According to HSE06 hybrid DFT, double perovskite Sr2CdTeO6 has a computed least direct gap of 3.62 eV. Experiment gives it a band gap of 3.8 eV (powder, diffuse reflectance).

At the r2SCAN meta-GGA level, MnFeB (C2/m, no. 12) shows a bulk modulus of 181 GPa.